DFT results

Task: estimate the r²SCAN+U+rVV10 result for tellurobismuthite (bismuth(III) telluride).
Answer: bulk modulus 29 GPa
Measurements on Bi2Te3 (R-3m) find a bulk modulus of 28.1 GPa (powder, equation-of-state fit below 3.2 GPa).

Q: What does r²SCAN give for triclinic SnAu2F8 [P-1, No. 2]?
A: The bulk modulus is 24 GPa.

Task: estimate the r²SCAN+rVV10 result for orthorhombic BiLiNa [Pmmn, No. 59].
Answer: bulk modulus 28 GPa

Q: What does r²SCAN give for tetragonal Al2Pd5Tb [I4/mmm, No. 139]?
A: The bulk modulus is 149 GPa.

Q: What does r²SCAN give for rhombohedral ordered Hf0.5Zr1.5C [R-3m, No. 166]?
A: The bulk modulus is 138 GPa.

Q: What does r²SCAN+U give for rhombohedral Co16SiO48C15 [R32, No. 155]?
A: The bulk modulus is 132 GPa.

Q: What does r²SCAN+rVV10 give for double perovskite ReLa2LiO6?
A: The bulk modulus is 111 GPa.

Q: What does r²SCAN+rVV10 give for monoclinic ordered Bi2Te2.5Se0.5 [Cm, No. 8]?
A: The bulk modulus is 30 GPa.

Q: What does r²SCAN give for Sr2NiNbO6 [I4/m]?
A: The bulk modulus is 166 GPa.

Task: estimate the r²SCAN+rVV10 result for AgCdInS3 [C222].
Answer: bulk modulus 63 GPa

Task: estimate the r²SCAN result for tetragonal In4CuLi [I422, No. 97].
Answer: bulk modulus 52 GPa

Task: estimate the r²SCAN result for orthorhombic InGdBa2Se5 [Cmc21, No. 36].
Answer: bulk modulus 37 GPa

Q: What does r²SCAN give for monoclinic Pb5Co3Ge [C2/m, No. 12]?
A: The bulk modulus is 75 GPa.

Task: estimate the r²SCAN result for SnV2C MAX phase (no spin).
Answer: bulk modulus 150 GPa

Q: What does r²SCAN give for monoclinic Ca6K2Si4O15 [P2/c, No. 13]?
A: The bulk modulus is 99 GPa.

Task: estimate the r²SCAN result for cubic Cr2CuTe4 [Fd-3m, No. 227].
Answer: bulk modulus 61 GPa

Q: What does r²SCAN give for PtSi [P4/nmm]?
A: The bulk modulus is 196 GPa.

Q: What does r²SCAN+rVV10 give for RaCa2Pt [Cmcm]?
A: The bulk modulus is 22 GPa.

Task: estimate the r²SCAN result for tetragonal Mo2TaO6 [P42/mnm, No. 136].
Answer: bulk modulus 233 GPa

Task: estimate the r²SCAN+rVV10 result for Eu3HgO [Pm-3m].
Answer: bulk modulus 55 GPa

Q: What does r²SCAN+U give for monoclinic Fe4SmLa3O12 [Pm, No. 6]?
A: The bulk modulus is 179 GPa.

Task: estimate the r²SCAN result for hexagonal TiAcGe3 [P63/mmc, No. 194].
Answer: bulk modulus 92 GPa

Task: estimate the GGA-PBEsol result for Ti6Ni16Si7 [Fm-3m].
Answer: bulk modulus 215 GPa

Task: estimate the r²SCAN+U result for monoclinic MnZnSi2O6 [C2/c, No. 15].
Answer: bulk modulus 98 GPa

Task: estimate the GGA-PBEsol result for Y12Cu5Sb [Immm].
Answer: bulk modulus 59 GPa

Q: What does r²SCAN give for Li3Rh2Bi2 [R3m]?
A: The bulk modulus is 78 GPa.

Q: What does r²SCAN give for monoclinic Zr8C3N4 [C2/m, No. 12]?
A: The bulk modulus is 227 GPa.

Q: What does r²SCAN give for zinc-blende InP [F-43m]?
A: The bulk modulus is 68 GPa.
As measured, it has a bulk modulus of 72.3 GPa (zincblende).

Task: estimate the r²SCAN+D4 result for trigonal Th2Y [P-3m1, No. 164].
Answer: bulk modulus 51 GPa

Task: estimate the r²SCAN result for Dy4Ni3Ga [Pmm2].
Answer: bulk modulus 79 GPa

Task: estimate the r²SCAN result for ScGa3S6 [R3].
Answer: bulk modulus 89 GPa

Q: What does r²SCAN give for GaAlAsP [R3m]?
A: The bulk modulus is 81 GPa.